Task: estimate the r2SCAN+U result for Co₂GeF₈ (P-1).
Answer: fluorine 2p occupation number per atom 5.7 and F 2p-band center vs. VBM (occupied states) -3.86 eV

Task: estimate the r2SCAN result for the Ca-Ag-Au compound CaAg₂Au₉ (R-3m).
Answer: unscreened Drude ħω_p 5.74 eV, lowest unscreened intraband plasma energy over electric-field directions 5.23 eV, negative of the ratio of the real to the imaginary part of the permittivity at 633 nm 0.90, solar absorptance at zero transmittance 33 %, luminous transmittance of a 10 nm thick film 37 % and hyperbolic bandwidth 0.00 eV

Task: estimate the r2SCAN shifted to the HSE06 gap with spin–orbit coupling result for ScPoBr (Pmmn).
Answer: computed absorption edge offset above E_g 0.54 eV, photon energy hν at the 10 per micron onset of direct absorption 1.81 eV, direct optical absorption coefficient α at λ = 589 nm 30 per μm and ideal solar cell efficiency for a 0.5 μm thick absorber with direct absorption only 9.9 %

Task: estimate the r2SCAN+rVV10 result for K2ZnTe2 (Ibam).
Answer: elastic constant C11 34.7 GPa, elastic constant C12 13.5 GPa, elastic constant C13 12.2 GPa, elastic constant C22 41.8 GPa, elastic constant C23 7.7 GPa and elastic constant C33 44.2 GPa

Task: estimate the r2SCAN result for Pd₅AuAs₂ (palladium gold arsenide) (Immm).
Answer: N(E_F) with SOC 0.42 per eV per atom

Q: What does r2SCAN+rVV10 give for Pt₃Y₈AsTe₄ (R-3m)?
A: The V_zz at the As nucleus is 0.59 ×10²¹ V/m², the arsenic electric field gradient (EFG) asymmetry parameter is 0.00, the As quadrupolar coupling constant C_Q (absolute value) is 4.46 MHz and the maximum arsenic nuclear quadrupole resonance (NQR) frequency is 2.23 MHz.

Q: What does r2SCAN+rVV10 give for Cu₂MgSnTe₄ (copper magnesium tin telluride) (I-4)?
A: The bulk elastic modulus is 50 GPa.

Task: estimate the r2SCAN result for Na₂Zn₃Se₄O₁₂ (C2/c).
Answer: cell volume per atom 14.2 Å3/atom
In the lab, it shows a volume of 14.16 Å³/atom (293 K, diffraction).